Compound & Symmetry & Case & Theory & Remark & Result & expt. \\
\hline
Al2Cu intermetallic & P-3m1 & Fe_Cu, 1/9 substitution & DFT-r2SCAN & - & average DOS within approximately ±0.4 eV of the Fermi level 0.276 states/eV per atom; DOS spin polarization near EF -13.63 %; cell spin magnetic moment 1.996 Bohr magnetons; maximum local spin moment 2.357 Bohr magnetons & - \\
Si3C2 & R-3m & B_C (site 2 of 2), 1/16 substitution & DFT-PBE & - & average DOS within approximately ±0.4 eV of the Fermi level 0.101 states/eV per atom & - \\
Co2NiAl3 intermetallic & P-3m1 & v_Ni^{0}, supercell of 36 atoms & DFT-PBE & - & average DOS within approximately ±0.4 eV of the Fermi level 0.565 states/eV per atom; DOS spin polarization near EF 4.14 %; maximum local spin moment 0.379 Bohr magnetons & - \\
zirconium aluminum antimonide (Zr10Al3Sb3) & P-62m & - & vdW-DF & - & average DOS within approximately ±0.4 eV of the Fermi level 0.662 states/eV per atom & - \\
tantalum molybdenum selenide (TaMoSe4) & P-6m2 & -0.75% biaxial strain in the (0001) plane & PBE+D3(BJ) & - & average DOS within approximately ±0.4 eV of the Fermi level 0.370 states/eV per atom & - \\
Ga2NP & P3m1 & Si_Ga (next to 1 N), x_Si = 5.56% & DFT-PBE & - & average DOS within approximately ±0.4 eV of the Fermi level 0.057 states/eV per atom & - \\
platinum bismuth telluride (PtBiTe) & P213 & - & SCAN & - & average DOS within approximately ±0.4 eV of the Fermi level 0.444 states/eV per atom & - \\
1T-TiS2 & - & Sc_Ti, doped with 16.7% scandium and biaxially strained by +3% in the (0001) plane & GFN1-xTB (tight binding) & doubtful: it relaxed to a cell whose proportions differ from the given one's by over 8% & average DOS within approximately ±0.4 eV of the Fermi level 0.785 states/eV per atom & - \\
SnZnPAs & R3m & Zn_P^{0}, supercell of 28 atoms & DFT-PBE & - & average DOS within approximately ±0.4 eV of the Fermi level 0.175 states/eV per atom & - \\
1T-PtTe2 & - & Te_i^{0}, supercell of 27 atoms & DFT-r2SCAN & - & average DOS within approximately ±0.4 eV of the Fermi level 0.417 states/eV per atom & - \\
CdSnSb2 & P3m1 & neutral Sb vacancy (next to 3 Cd and 1 Sn), 36-atom cell & WC & - & average DOS within approximately ±0.4 eV of the Fermi level 0.244 states/eV per atom & - \\
orthorhombic NiTiSi & Pnma & - & DFT-r2SCAN & doubtful: the average over energy may be far from the value at the Fermi level itself, and can even change the other way & average DOS within approximately ±0.4 eV of the Fermi level 0.480 states/eV per atom & - \\
NbNiAl2 intermetallic & I-4m2 & - & DFT-PBE & - & average DOS within approximately ±0.4 eV of the Fermi level 0.827 states/eV per atom & - \\
strontium hafnium zinc antimonide (SrHfZn4Sb4) & P2/m & - & DFT-PBE & - & average DOS within approximately ±0.4 eV of the Fermi level 0.369 states/eV per atom & - \\
yttrium tantalum carbide (YTaC2) & R-3m & - & DFT (LDA) & - & average DOS within approximately ±0.4 eV of the Fermi level 0.182 states/eV per atom & - \\
Ni & - & - & DFT-PBE & - & average DOS within approximately ±0.4 eV of the Fermi level 1.535 states/eV per atom; maximum local spin moment 0.657 Bohr magnetons & ordered moment = 0.62 μB (for Ni, neutron scattering) \\
chromium silicide (CrSi2) & I4/mmm & Re_Cr, 1/9 substitution & DFT-PBEsol & - & average DOS within approximately ±0.4 eV of the Fermi level 0.166 states/eV per atom & - \\
zirconium copper selenide (Zr2CuSe4) & Fd-3m & - & GFN1-xTB (tight binding) & - & average DOS within approximately ±0.4 eV of the Fermi level 0.864 states/eV per atom & - \\
WC-type NbN & P-6m2 & under +0.75% of biaxial strain in the (0001) plane & DFT-PBEsol & - & average DOS within approximately ±0.4 eV of the Fermi level 0.139 states/eV per atom & - \\
yttrium titanium germanide (YTiGe) & P4/nmm & v_Y^{0}, supercell of 24 atoms & rev-vdW-DF2 & - & average DOS within approximately ±0.4 eV of the Fermi level 1.131 states/eV per atom & - \\
Cu2Al3 intermetallic & Immm & v_Cu^{0}, supercell of 35 atoms & DFT-PBEsol & - & average DOS within approximately ±0.4 eV of the Fermi level 0.356 states/eV per atom & - \\
Zr2Ti3N5 & R-3m & O substituting for N (next to 6 Ti), 6.67% O & DFT-r2SCAN & - & average DOS within approximately ±0.4 eV of the Fermi level 0.383 states/eV per atom & - \\
W3Hf3C2N4 & P321 & - & DFT (LDA) & - & average DOS within approximately ±0.4 eV of the Fermi level 0.319 states/eV per atom; mixing enthalpy with respect to P-6m2 HfWN2 and P-6m2 HfWC2 -81.58 meV atom⁻¹ & - \\
AgCuSn intermetallic & I4/mmm & - & SCAN & - & average DOS within approximately ±0.4 eV of the Fermi level 0.317 states/eV per atom & - \\
zirconium niobium carbide (ZrNb3C4) & R-3m & Hf_Zr, 1/4 substitution & DFT-PBEsol & - & average DOS within approximately ±0.4 eV of the Fermi level 0.332 states/eV per atom & - \\
ReMo3S7Te & P3m1 & - & r2SCAN+rVV10+SOC & - & average DOS within approximately ±0.4 eV of the Fermi level 0.177 states/eV per atom & - \\
MoW3S4Te4 & Pm & H_i^{0}, supercell of 24 atoms & PBE+D3(BJ) & - & average DOS within approximately ±0.4 eV of the Fermi level 0.306 states/eV per atom & - \\
tin lead germanide (SnPbGe2) & Pmm2 & In_Sn, x_In = 25% & PW91 & - & average DOS within approximately ±0.4 eV of the Fermi level 0.236 states/eV per atom & - \\
SrPt2 & Fd-3m & neutral H interstitial, 24-atom cell & DFT-PBEsol & - & average DOS within approximately ±0.4 eV of the Fermi level 0.537 states/eV per atom & - \\
RuAu4 intermetallic & R-3m & +1.5% biaxial epitaxial strain on (0001), i.e. {111} referred to the cubic parent cell & DFT-r2SCAN & - & average DOS within approximately ±0.4 eV of the Fermi level 0.519 states/eV per atom; DOS spin polarization near EF -20.21 %; maximum local spin moment 1.513 Bohr magnetons & - \\
CoRuCu2Al8 intermetallic & I4/mmm & - & DFT-PBE & - & average DOS within approximately ±0.4 eV of the Fermi level 0.424 states/eV per atom & - \\
MoZrS4 & P-6m2 & Se substituting for S (next to 3 Mo), 1 in 16 & GFN1-xTB (tight binding) & doubtful: it relaxed to a cell whose proportions differ from the given one's by over 8% & average DOS within approximately ±0.4 eV of the Fermi level 0.288 states/eV per atom & - \\